We ran DFT-r2SCAN on a neutral N interstitial (Nᵢ) in orthorhombic Ti₂N₂O (space group Cmc2₁) (supercell of 30 atoms) and found that its net spin magnetisation per cell is 1 μB and its maximum atom-resolved spin moment is 0.161 μB.
When the orthorhombic KNaLi₂Te₂ (110) surface (space group Pmma) (9.3 Å thick film) is calculated with DFT-PBE (remark: doubtful: it includes the strain energy of another functional's geometry), the specific surface energy is 0.33 J m-2.
When a two-dimensional crystal of monoclinic Ge₄S₂SeTe (space group Cm) (2-layer slab) is calculated with rev-vdW-DF2, the calculated minimum direct energy gap is 0.900 eV.
When a two-dimensional crystal of rhombohedral SnSb₂S₂Te₂ (space group R3m) (2-layer slab) is calculated with r2SCAN+rVV10 (remark: doubtful), the electron affinity (EA) is 5.08 eV.
We ran DFT (LDA) on a two-dimensional crystal of rhombohedral InGaSe₂ (space group R3m) (2-layer slab) and found that its cleavage energy is 0.24 J m-2.
We ran DFT-PBE on the orthorhombic VMo₄ (010) surface (space group Fmmm) (4.4 Å thick film) and found that its electronic DOS in a window of about ±0.2 eV centered on the Fermi energy is 1.125 states/eV per atom.
In experiments on ZrO2 (monoclinic, P21/c), the mean surface energy is 3.4 J/m² (surface enthalpy, anhydrous surface, averaged over facets, calorimetry on nanoparticles). When the (010) surface of monoclinic ZrO2 (space group P21/c) (7.8 Å film) is calculated with SevenNet-l3i5 (machine-learned potential), the specific surface energy is 2.00 J m-2.
When La2ZnHg (space group Fm-3m) is calculated with PET-OMat-S (machine-learned potential), the ΔEf is -0.40 eV atom⁻¹.
We ran DFT-PBEsol on orthorhombic scandium tantalate (space group Cmc2₁) and found that its calculated band gap is 3.37 eV.
When a sheet of BiSbTe3 (space group R3m) (1 layer) is calculated with r2SCAN+rVV10 (remark: doubtful: it includes the strain energy of another functional's geometry), the cleavage energy is 0.27 J m-2.
We ran PET-OMAD-S (machine-learned potential) on a neutral Mo vacancy in MoAl2 (space group P4/mmm) (under +0.75% of biaxial strain in the (001) plane, 48-atom cell, Mo-rich) and found that its formation energy is 1.59 eV.
We ran DFT-PBEsol on a neutral P vacancy (next to 2 Al and 2 In) in Al3InP2Sb2 (space group P1) (32-atom cell) (remark: doubtful) and found that its net spin magnetisation per cell is 0.262 μB and its maximum atom-resolved spin moment is 0.040 μB.
When cubic SnGe₃Te₄ (space group Pm-3m) is calculated with PET-MAD-S 1.6 (machine-learned potential), the ΔEf is -0.06 eV atom⁻¹.
We ran DFT (LDA) on a neutral N vacancy (site 6 of 6) in Y2Sc3InN6 (space group Pm) (36-atom cell) and found that its calculated largest energy gap near the Fermi level is 1.008 eV and its calculated HOMO-LUMO gap is 0.000 eV.
We ran DFT-PBEsol on a (101)-oriented film of ditantalum silicide (about 10 Å thick, with lead in place of the outermost silicon) and found that its work function is 4.07 eV.
We ran r2SCANh on orthorhombic Ta₃VO₁₀ (space group Amm2) and found that its calculated largest energy gap near the Fermi level is 2.960 eV and its calculated HOMO-LUMO gap is 2.960 eV.
When ThFeB4 (space group Cmmm) is calculated with SCAN, the electronic DOS in a window of about ±0.4 eV centered on the Fermi energy is 0.295 states/eV per atom, the spin polarisation near the Fermi level is 17.73 % and the maximum atom-resolved spin moment is 2.176 μB.
When Ga-site Ge (Ge_Ga) in rhombohedral GaBSb₂ (space group R3m) (x_Ge = 25%) is calculated with DFT-PBE, the length of lattice vector a is 4.037 Å, the cell length c is 20.48 Å, the average distance from the dopant site to its 4 nearest neighbors is 2.663 Å and the change in cell volume per atom is 0.662 %.
We ran DFT (LDA) on trigonal CdZnO₂ (space group P3m1) (remark: doubtful: it includes the strain energy of another functional's geometry) and found that its ΔEf is -1.45 eV atom⁻¹.
Experiment gives Ce2O3 (P321) a volume of 15.80 Å³/atom (diffraction). We ran SevenNet-l3i5 (machine-learned potential) on hexagonal cerous oxide and found that its cell volume per atom is 15.4 Å³ per atom.
When orthorhombic K₄Li₂AsP (space group Amm2) (ε_biaxial = -3%, strain plane (001) in the ordered-cell basis) is calculated with DFT-PBE, the length of lattice vector a is 5.759 Å, the b-axis length is 9.727 Å and the cell length c is 8.213 Å.
When the trigonal SiGe (11-20) surface (space group P3m1) (4.0 Å thick hydrogen-passivated film) is calculated with DFT-PBE, the electron affinity (EA) is 2.98 eV.
We ran DFT-PBE on tetragonal Ca₂ZnBN₃ (space group I4/mmm) and found that its cell volume per atom is 13.7 Å³ per atom.
We ran DFT-PBEsol on a neutral In antisite on the P site (In_P) (site 2 of 2) in orthorhombic In₄P₃As (space group Amm2) (32 atoms per supercell, pure elements as reference) and found that its formation energy is 2.27 eV.
We ran DFT (LDA) on La-site Sc (Sc_La) (site 2 of 2) in cubic lanthanum(III) oxide (space group Ia-3) (substitution level 1/16) (remark: doubtful: it includes the strain energy of another functional's geometry) and found that its substitution energy E_sub is 0.10 eV.
We ran DFT-PBE on Y2Re4SiGeC2 (space group Amm2) and found that its cell volume per atom is 16.0 Å³ per atom.
We ran DFT-PBEsol on W-site Ta (Ta_W) in tetragonal WMoO₆ (space group P4cc) (substitution level 1/4) and found that its length of lattice vector a is 5.325 Å, its cell length c is 7.933 Å, its average distance from the dopant site to its 5 nearest neighbors is 1.931 Å and its change in cell volume per atom is 4.771 %.
We ran DFT-PBE on the C1b NiMnSb (110) surface (6.3 Å thick film) (remark: doubtful: the average over energy may be far from the value at the Fermi level itself, and can even change the other way) and found that its spin polarisation near the Fermi level is 40.38 %.
We ran DFT (LDA) on cubic Li₂CuSn (space group F-43m) and found that its electronic DOS in a window of about ±0.4 eV centered on the Fermi energy is 0.242 states/eV per atom.
When orthorhombic Ti₂SnO₆ (space group C222) is calculated with DFT-PBE (remark: doubtful), the hole eff. mass (directional harmonic avg.) is 2.807 m0.
When Ge substituting for Al (site 2 of 4) in GaAl2N3 (space group Cm) (1 in 8) is calculated with DFT-PBE, the substitution energy E_sub is 4.55 eV.
When the layered hexagonal aluminum nitride (11-20) surface (9.9 Å thick film) is calculated with DFT-PBE, the specific surface energy is 1.99 J m-2.